DFT results

In4Ga2As5Sb (space group P2, No. 3) by HSE06 => calculated largest energy gap near the Fermi level 0.402 eV, calculated energy gap between occupied and unoccupied states 0.402 eV
Mg2Co3CuO8 (space group R3m) by vdW-DF-C09 => calculated largest energy gap near the Fermi level 0.232 eV, calculated energy gap between occupied and unoccupied states 0.000 eV
Cd3Hg3S5Te (space group Cm), neutral S vacancy (site 3 of 3), 36-atom cell by r2SCAN => calculated largest energy gap near the Fermi level 1.137 eV, calculated energy gap between occupied and unoccupied states 1.137 eV
CsBe2I5 (space group C2, No. 5), V_Cs (q = 0), supercell of 32 atoms by HSE06 => calculated largest energy gap near the Fermi level 4.837 eV, calculated energy gap between occupied and unoccupied states 0.000 eV, total spin magnetic moment of the cell 1 μB, largest on-site spin moment 0.077 μB
B3P2As (space group P3m1, No. 156), V_P (q = 0) (site 1 of 2), supercell of 24 atoms by DSH (remark: doubtful: the cell, or its vacuum, may be too small for this result) => calculated largest energy gap near the Fermi level 1.673 eV, calculated energy gap between occupied and unoccupied states 1.673 eV, total spin magnetic moment of the cell 1 μB, largest on-site spin moment 0.336 μB
BaSrGeO4 (space group P21/m), neutral Ba interstitial, 28-atom cell by HSEsol => calculated largest energy gap near the Fermi level 3.696 eV, calculated energy gap between occupied and unoccupied states 3.696 eV
Al3B3N5P (space group Cm, No. 8), Al_B (q = 0) (next to 3 N), supercell of 36 atoms by B3LYP (remark: doubtful: the cells may differ in a second way, such as a distortion that only some of them made, so their differences needn't come from the stated change) => calculated largest energy gap near the Fermi level 2.945 eV, calculated energy gap between occupied and unoccupied states 2.945 eV
CsGaSe2 (space group C2/c), Bi substituting for Se, 1 in 16 by HSE06 => calculated largest energy gap near the Fermi level 1.421 eV, calculated energy gap between occupied and unoccupied states 1.421 eV, total spin magnetic moment of the cell 1 μB, largest on-site spin moment 0.348 μB
BiGaO3 (space group Pmc21, No. 26), Sn_Bi, site fraction 1/6 by r2SCAN => calculated largest energy gap near the Fermi level 0.967 eV, calculated energy gap between occupied and unoccupied states 0.681 eV
LaSe2 (lanthanum diselenide) (space group C2/m, No. 12), As_Se (4-fold site), site fraction 1/20 by HSE06 (remark: doubtful) => calculated largest energy gap near the Fermi level 0.786 eV [experiment: LaSe2 (P21/c): band gap = 1.06 eV (film, optical transmission)]
ScInAl6N8 (space group C2/m, No. 12), P_N (site 3 of 4), doped with 6.25% phosphorus by ωB97X => calculated largest energy gap near the Fermi level 6.774 eV, calculated energy gap between occupied and unoccupied states 6.774 eV
Na2NiGaF7 (space group Imma, No. 74), Cd_Na (site 1 of 2), site fraction 1/8 by HSE06 (remark: not the ground state; doubtful: the moment doesn't fit the electron count, so bands are partly filled on this k-mesh) => calculated largest energy gap near the Fermi level 4.020 eV, calculated energy gap between occupied and unoccupied states 0.000 eV, total spin magnetic moment of the cell 8 μB, largest on-site spin moment 1.795 μB
Sc2C3N6 (space group R-3c) by HSE06 => calculated largest energy gap near the Fermi level 4.713 eV, calculated energy gap between occupied and unoccupied states 4.713 eV
Li2UMo2O10 (space group P-1, No. 2) by HSE06 => calculated largest energy gap near the Fermi level 4.647 eV, calculated energy gap between occupied and unoccupied states 4.647 eV
GaSi3C3N (space group Pm, No. 6), In_Ga, site fraction 1/4 by HLE17 => calculated largest energy gap near the Fermi level 3.385 eV, calculated energy gap between occupied and unoccupied states 3.385 eV
palmierite-type barium orthovanadate, Ti_V, site fraction 1/4 by DD-r2SCANH (remark: doubtful: the cells may differ in a second way, such as a distortion that only some of them made, so their differences needn't come from the stated change) => calculated largest energy gap near the Fermi level 4.774 eV [experiment: undoped Ba3V2O8 (R-3m): band gap = 3.8 eV (powder, diffuse reflectance)]